DFT results

compound; symmetry; experiment; functional; remark; average volume per atom [Å3/atom]
orthorhombic Ba2Hf2O12Pb2TiZr; No. 69; -; PBE; -; 14
WTiC2; P-6m2; -; r2SCAN; -; 12
monoclinic manganese phosphorus triselenide; No. 12; -; rVV10; not the ground state; 24
cubic BaPb3; No. 221; -; PBE+D3(BJ); -; 33
orthorhombic AlGaNSb; No. 17; -; optB86b-vdW; -; 19
tungsten; -; volume = 15.85 Å³/atom (diffraction); PBEsol; -; 16
Heusler AlMnNi2; -; -; CHGNet 0.3.0 (machine-learned potential); -; 12
tetragonal strontium aluminum niobate; No. 123; -; r2SCAN; -; 12
orthorhombic N5Sc3Y2; No. 71; -; PET-OMat-S (machine-learned potential); -; 13
triclinic GeO8Si2Sn; No. 1; -; PBEsol+D3; -; 15
InTe; P-6m2; InTe (Fm-3m): volume = 29.22 Å³/atom (diffraction); PBE+D3(BJ); -; 35
monoclinic molybdenum ditelluride; No. 11; MoTe2 (P63/mmc): volume = 24.96 Å³/atom (diffraction); PBE+D3(BJ); -; 24